At the PBE+U level, AgLaO$_{4}$V (P4/nmm, no. 129) shows a volume per atom of 14 Å³/atom.
According to DFT (PBEsol), Cd3SbAs (Cmme) has a volume per atom of 27 Å³/atom.
According to DFT (PBEsol), ZrNb2 (Fd-3m) has a volume per atom of 20 Å³/atom.
According to rSCAN, CuPt-ordered GaP$_{0.5}$As$_{0.5}$ has a volume per atom of 22 Å³/atom.
According to r2SCAN meta-GGA, WAg (Cmmm) has a volume per atom of 17 Å³/atom.
According to PET-OMat-S+D3(BJ) (machine-learned potential), wurtzite InN ((0001) biaxial strain, ε = -2.25%) has a volume per atom of 15 Å³/atom. When unstrained InN (P63mc) is measured, the volume is 15.39 Å³/atom (diffraction).
At the PET-OMAD-S (machine-learned potential) level, C$_{2}$SiTi (Cm, no. 8) (at p = 4 GPa) shows a volume per atom of 11 Å³/atom.
At the DFT (PBEsol) level, K$_{3}$Nb$_{2}$O$_{9}$Ta (Cm, no. 8) ((001) biaxial strain, ε = +1%) shows a volume per atom of 13 Å³/atom.
According to DFT (PBEsol), C$_{2}$SiZr (P6$_{3}$mc, no. 186) has a volume per atom of 13 Å³/atom.
According to DFT (PBEsol), Cs$_{4}$S$_{3}$Si$_{3}$ (Fmm2, no. 42) has a volume per atom of 34 Å³/atom.
At the DFT (PBEsol) level, N$_{2}$SiZn (R3m, no. 160) (at p = 5 GPa) shows a volume per atom of 10 Å³/atom.
At the PET-OMat-S (machine-learned potential) level, ordered Si$_{0.25}$Ge$_{0.75}$O$_{2}$ (Immm, no. 71) (at p = 3 GPa) shows a volume per atom of 9 Å³/atom.